Calculated properties

According to LDA, the (100) surface of rutile GeO2 in P42/mnm (17.7 Å film) has a theoretical E_gap of 1.59 eV. In experiments on bulk GeO2 (rutile, P42/mnm), the band gap is 4.68 eV.
According to PBE+D3, In3GaSe2S2 in Pm has a theoretical E_gap of 0.54 eV.
According to GGA-PBEsol, Zr2Co2PSb in R3m has a theoretical E_gap of 1.04 eV.
According to PBEsol+D3(BJ), KNa3In4Te8 in P422 has a theoretical E_gap of 0.71 eV.
According to revPBE, Ge3C in P-6m2 has a theoretical E_gap of 0.00 eV.
According to HSE06@PBE, the (10-10) facet of wurtzite SiC (H-terminated 10.7 Å slab) has a theoretical E_gap of 3.75 eV. When bulk SiC (2H, P63mc) is measured, the band gap is 3.2 eV.
At the GGA-PBEsol level, the (11-20) surface of EuGe2-type CaSi2 in P-3m1 (7.7 Å film) shows a theoretical E_gap of 0.00 eV. When bulk CaSi2 (3-layer polytype, R-3m) is measured, the band gap is 0 eV (metallic, no gap).
According to GGA-PBE, the (100) surface of Hg2MgSTe2 in Imm2 (4.5 Å film) has a theoretical E_gap of 1.11 eV.